First-principles data

| Crystal | Symmetry | System | Method | Volume [A^3/atom] | observed |
|---|---|---|---|---|---|
| W3Ta2Zr | P4/mmm | - | rev-vdW-DF2 | 17 | - |
| Zn4CdS2Te3 | R3m | - | Stillinger-Weber (force field) | 26 | - |
| CaRbCsClI3 | Imm2 | - | MS-B86bl | 50 | - |
| Au2Mn | I4/mmm | - | vdW-DF-cx | 16 | - |
| AuCuRb2O4 | Amm2 | - | HSE06 | 21 | - |
| Al3PdRu2 | Cmmm | - | SevenNet-l3i5 (machine-learned potential) | 14 | - |
| ZnSiAsP | I212121 | - | MACE-MPA-0 (machine-learned potential) | 21 | - |
| AlIrW6 | Pm-3 | - | MS-B86bl | 15 | - |
| Ga5N3As2 | R3m | at 5 GPa | r²SCAN+D4 | 15 | - |
| Zr3Hf3Ge2Si | P-62m | - | r²SCAN+SOC | 20 | - |
| Sn2GaMn6Si3 | Cmmm | - | MACE-MPA-0 (machine-learned potential) | 14 | - |
| Ba2AsCl | R-3m | - | PBEsol | 35 | - |
| CuCsSe | Cmcm | -1.2% uniaxial strain along [100] | PBEsol | 35 | - |
| Si2GeSn | Cm | - | r2SCAN | 19 | - |
| Ti3Ir | Cmcm | - | LDA | 15 | Ti3Ir (Pm-3n): volume 15.71 Å³/atom (diffraction) |
| NiCuBa2O4 | C2/m | -2% biaxial strain in the (001) plane | r²SCAN+rVV10 | 15 | - |
| Zn3MgNa2Rb2As4 | Fmm2 | at 4.5 GPa | BEEF-vdW | 23 | - |
| TiTa2Mg | P4/mmm | - | HISS+SOC | 18 | - |
| SnCaS2 | P4/mmm | +3% biaxial strain in the (001) plane | B3LYP | 26 | - |
| Sn2SiGe3 | P3m1 | - | r²SCAN+rVV10 | 26 | - |
| Ag3AuSc4 | P4/mmm | - | PBEsol | 19 | - |
| Mg5CaAs4 | P-3m1 | -1.5% biaxial strain in the (10-10) plane | MACE-MPA-0 (machine-learned potential) | 22 | - |
| Hf3ZrPd6Ag2 | I4mm | - | SevenNet-0 (machine-learned potential) | 18 | - |
| Mn2Ca3O5 | Immm | - | r²SCAN+rVV10 | 12 | - |